Computed values

[hybrid DFT (HSE06)] Y6TaNbO14 (C2/m), neutral O vacancy (site 1 of 5), 44-atom cell: theoretical widest DOS gap near the Fermi level EF = 2.768 eV, theoretical energy separation between the highest filled and lowest empty states = 1.852 eV
[DFT (r2SCAN)] triclinic Sn7SiGe8 (#1), antimony dopant on a germanium site (SbGe) (site 2 of 8), 1 in 16: length of lattice vector a = 4.313 angstrom, lattice constant b = 7.469 angstrom, lattice constant c = 14.71 angstrom, average distance from the dopant site to its 4 nearest neighbors = 2.819 angstrom, relative variation of the volume per atom = 1.879 %
[DFT (r2SCAN)] orthorhombic V3Mo(010) surface (#63), 4.2 Å film: density of states within about 0.2 eV of the Fermi energy = 1.526 states/eV per atom
[DFT (PBEsol)] Ba3IrO6 (C2/m), (010) surface, 12.0 Å film (remark: not the ground state): density of states within about 0.2 eV of the Fermi energy = 0.320 states/eV per atom, spin polarization near the Fermi level = 8.88 %, largest local spin magnetic moment μ_spin = 1.204 μ_B
[DFT (PBEsol)] rhombohedral Zr2WTi2C5 (#160), neutral carbon-site vacancy (VC) (next to 3 Ti and 3 Zr), 40-atom cell, from the pure elements: formation energy = 1.11 eV
[r²SCAN+rVV10] Ruddlesden-Popper Ba2ZrO4, cobalt dopant on a zirconium site (CoZr), 1 in 5: ΔE_sub = 8.92 eV
[hybrid DFT (HSE06)] Ca3RhZn3 (P-1): density of states within about 0.4 eV of the Fermi energy = 0.495 states/eV per atom
[HSE03+SOC] orthorhombic BaCa2Sn(001) surface (#63), 18.0 Å film (remark: doubtful: it includes the strain energy of another functional's geometry): surface energy σ = 0.59 J/m²
[hybrid DFT (HSE06)] ZrAuGa (Pnma): theoretical energy separation between the highest filled and lowest empty states = 0.000 eV
[DFT (r2SCAN)] Nb4O5 (P42/nmc), N substituting for O (site 1 of 2), 1 in 20: length of lattice vector a = 6.656 angstrom, lattice constant c = 4.807 angstrom, average distance from the dopant site to its 4 nearest neighbors = 2.133 angstrom, relative variation of the volume per atom = -0.239 %
[BEEF-vdW] tetragonal Nb2Pd(100) surface (#140), 12.6 Å film (remark: doubtful: it includes the strain energy of another functional's geometry): surface energy σ = 1.86 J/m²
[WC] orthorhombic InGa3PAs3 (#25), neutral arsenic antisite on the indium site (AsIn), 32-atom cell, from the pure elements (remark: doubtful: it includes the strain energy of another functional's geometry): formation energy = 1.77 eV
[sX-LDA] monoclinic aluminum telluride(010) surface (#9), 19.0 Å film: electron affinity = 4.14 eV
[PET-MAD-S 1.6 (machine-learned potential)] tetragonal KCu4S3 (#123), neutral sulfur interstitial (S_i), 32-atom cell, from the pure elements: formation energy = 1.24 eV
[PET-OMat-S (machine-learned potential)] Cu2NiGeO5 (C2/m): average volume per atom = 12.1 Å^3/atom
[hybrid DFT (HSE06)] hexagonal YAlCO (#186): theoretical widest DOS gap near the Fermi level EF = 2.225 eV, theoretical energy separation between the highest filled and lowest empty states = 2.225 eV
[DFT (PBEsol)] rhombohedral Na4AgCl5(11-20) surface (#166), 5.9 Å film: surface energy σ = 0.35 J/m²
[hybrid DFT (HSE06)] orthorhombic LaIrGe2(001) surface (#63), 4.4 Å film: theoretical energy gap = 0.00 eV
[DFT (PBEsol)] Pb3SnSe4 (C2/m), (010) surface, 4.3 Å film: surface energy σ = 0.26 J/m²
[GAM] tetragonal HfTiMn2Cu8Ga4 (#139) (remark: doubtful: it includes the strain energy of another functional's geometry): TiMnCu4Ga2–HfMnCu4Ga2 mixing energy (P4/mmm endmembers as reference) = 0.959 meV per atom
[LDA+U] trirutile WV2O6(001) surface, 17.2 Å film (remark: doubtful: the cells may differ in a second way, such as a distortion that only some of them made, so their differences needn't come from the stated change): spin polarization near the Fermi level = 90.40 %
[vdW-DF2] 6R-TaS2 (R3m), N substituting for S (site 1 of 4), 1 in 16 (remark: doubtful: the cells may differ in a second way, such as a distortion that only some of them made, so their differences needn't come from the stated change): density of states within about 0.4 eV of the Fermi energy = 0.494 states/eV per atom
[DFT (r2SCAN)] trigonal MnFe2Ni (#156), neutral nickel antisite on the iron site (NiFe) (next to 9 Fe and 3 Mn), 36-atom cell: total spin moment ms of the cell = 88.94 μ_B, largest local spin magnetic moment μ_spin = 3.655 μ_B
[r²SCAN+SOC] PdZn5 (Cmmm), (010) surface, 17.3 Å film (remark: doubtful: it includes the strain energy of another functional's geometry): surface energy σ = 1.26 J/m²
[HSE06+D3(BJ)] γ-gallium selenide (#160), sodium dopant on a gallium site (NaGa) (site 1 of 2), 1 in 14: theoretical widest DOS gap near the Fermi level EF = 1.016 eV, theoretical energy separation between the highest filled and lowest empty states = 1.016 eV; vs experiment: undoped GaSe (R3m): band gap 2.0 eV
[hybrid DFT (HSE06)] tetragonal B4CO4(110) surface (#82), 12.1 Å film: theoretical direct band gap = 6.383 eV
[rev-vdW-DF2] BaMg2AuAg (I4mm): density of states within about 0.4 eV of the Fermi energy = 0.493 states/eV per atom
[rVV10] monoclinic CuC4N2H4Cl2 (#12), 2D sheet, 1 layer: theoretical energy gap = 0.63 eV
[DFT (r2SCAN)] cubic Cs2SrCdCl6 (#225), neutral strontium interstitial (Sr_i), 30-atom cell: largest host-atom relaxation distance = 1.020 angstrom
[SG4] orthorhombic BaSrAu3 (#38) (remark: doubtful: it includes the strain energy of another functional's geometry): ΔEf = -0.60 eV atom⁻¹
[HSEsol+SOC] rhombohedral Hf2TaS3Se3 (#146), 2D sheet, 1 layer (remark: doubtful): work function = 5.01 eV
[DFT (LDA)] tetragonal Zn4SSeTe2 (#121): me* = 0.10 m₀